Se substituting for O (site 3 of 4) in Be2La2O5 in C2/c (1 in 20) was studied in DFT-HSE06, where its a-axis lattice constant equals 7.664 Å, its length of lattice vector b equals 7.379 Å, its c-axis lattice parameter equals 7.760 Å, its ⟨d$_{NN}$⟩ (dopant site, 2-fold coordination) equals 2.223 Å and its atomic volume change ΔΩ/Ω$_{0}$ equals 7.367 %. A neutral Hf vacancy (site 1 of 3) in Hf3TiS2Se6 in P3m1 (48-atom cell) was studied in r2SCAN+D3(BJ) (remark: doubtful: the moment doesn't fit the electron count, so bands are partly filled on this k-mesh), where its total magnetic moment per cell equals 2.638 μ_B and its maximum local spin moment equals 0.348 μ_B. Within DFT-r2SCAN, the (10-10) surface plane of Al1 Co1 F6 in R-3, No. 148 (4.3 Å thick film) is found to have an avg. NN distance r$_{NN}$ of 1.755 Å, a slab thickness d between the centres of the outermost atoms of 5.000 Å and a shortest interatomic distance of 1.636 Å. monoclinic GaS in C2/m, #12 was studied in MACE-MPA-0+D3(BJ) (machine-learned potential), where its atomic volume equals 22 Å3/atom. Experimentally, GaS (P63/mmc) has a volume of 21.57 Å³/atom (diffraction).